With DFT (LDA), we obtain for Sb2S3 in R-3m (+1.5% biaxial strain in the (0001) plane, other dimensions held) a calculated VBM–CBM gap of 0.00 eV. As measured, unstrained Sb2S3 (stibnite, Pnma) has a band gap of 1.72 eV.
With HSE06@PBE, we obtain for Ba2BiTaO6 in R-3 (+2.4% biaxial strain in the (10-10) plane, other dimensions held) (remark: doubtful: the cells may differ in a second way, such as a distortion that only some of them made, so their differences needn't come from the stated change) a calculated VBM–CBM gap of 3.71 eV. In experiments on Ba2BiTaO6 (R-3), the band gap is 3.2 eV (film, 40 nm, optical absorption).
With HSE06@PBE, we obtain for a 2D sheet of Bi2 Ge1 Se2 Te2 a calculated VBM–CBM gap of 1.00 eV.
With PBE+D3(BJ), we obtain for Mo1 Se8 Ta2 W1 in No. 25 (+2.4% isotropic strain within the (010) plane) a calculated VBM–CBM gap of 0.00 eV.
With DFT (LDA), we obtain for GaAlN2 in P3m1 (+1.2% biaxial strain in the (0001) plane) a calculated VBM–CBM gap of 2.61 eV.
With HSEsol, we obtain for Cl4 Cr4 O1 Se3 in No. 25 (with the lattice vectors of Cr₄OS₃Cl₄) a calculated VBM–CBM gap of 0.00 eV.
Calculations on Co2 Hf1 Pd1 Si4 in No. 6 (external pressure of 8 GPa) with DFT-PBE yield a calculated VBM–CBM gap of 0.00 eV.
Calculations on K1 Se6 Te2 in No. 166 with DFT-r2SCAN yield a calculated VBM–CBM gap of 0.00 eV.
With SCAN, we obtain for monoclinic hafnium oxide in No. 14 (+2.4% isotropic strain within the (001) plane) a calculated VBM–CBM gap of 4.43 eV. When unstrained HfO2 (monoclinic, P21/c) is measured, the band gap is 5.7 eV.
Calculations on Ge1 Si1 Sn1 in No. 156 (-1.2% axial strain in the [0001] direction) with revPBE yield a calculated VBM–CBM gap of 0.00 eV.
With DFT-HSE06, we obtain for cubic perovskite strontium zirconate a calculated VBM–CBM gap of 4.82 eV.
With revPBE, we obtain for Bi1 Se4 Ta1 in No. 65 a calculated VBM–CBM gap of 0.00 eV.
With AM05, we obtain for ordered Zr₀.₅Hf₀.₅S₂ in No. 166 (with the lattice vectors of ZrTiS₄) a calculated VBM–CBM gap of 0.00 eV.
With HSE03, we obtain for silicon-XII (-1% isotropic strain within the (0001) plane) a calculated VBM–CBM gap of 0.00 eV. When unstrained Si (diamond, Fd-3m) is measured, the band gap is 1.12 eV (300 K).
Calculations on Co1 Fe2 Mn2 Ni3 in No. 99 (external pressure of 5 GPa) with DFT-PBEsol yield a calculated VBM–CBM gap of 0.00 eV.
Calculations on ZnSnO3 in R32 (at 5 GPa) with PBE+D3(BJ) yield a calculated VBM–CBM gap of 0.98 eV. Measurements on ZnSnO3 (R-3) at ambient pressure find an optical gap of 3.7 eV (at an unstated temperature, by optical absorption).
With PBE+D3(BJ), we obtain for Be1 Na2 O4 Si1 in No. 7 a calculated VBM–CBM gap of 4.73 eV.
Calculations on Pt1 S2 Se2 Ti1 in No. 10 with rev-vdW-DF2 yield a calculated VBM–CBM gap of 0.20 eV.
Calculations on O8 Si3 Zr1 in No. 42 (-3% axial strain in the [001] direction) with HSE06@PBE yield a calculated VBM–CBM gap of 6.58 eV.
With DFT-HSE06, we obtain for beta-germanium nitride (initial symmetry P63/m) a calculated VBM–CBM gap of 3.37 eV.
With HSE06@PBE, we obtain for Ca3 N4 Sr1 Zn2 in No. 38 (-0.75% isotropic strain within the (001) plane) a calculated VBM–CBM gap of 1.76 eV.
Calculations on ordered W₀.₅Mo₀.₅Se₂ in No. 187 with GFN1-xTB (tight binding) (remark: doubtful: it relaxed to a cell whose proportions differ from the given one's by over 8%) yield a calculated VBM–CBM gap of 1.10 eV. Experimentally, W0.5Mo0.5Se2 (monolayer, P63/mmc) has an optical gap of 1.57 eV (monolayer, 300 K, photoluminescence).
Calculations on WS2 in P21/c (-3% uniaxial strain along [001]) with PW91 yield a calculated VBM–CBM gap of 0.00 eV. As measured, unstrained WS2 (2H, P63/mmc) has a band gap of 1.35 eV.
Calculations on S2 Se1 Sn4 Te1 in No. 6 with optB88-vdW yield a calculated VBM–CBM gap of 0.59 eV.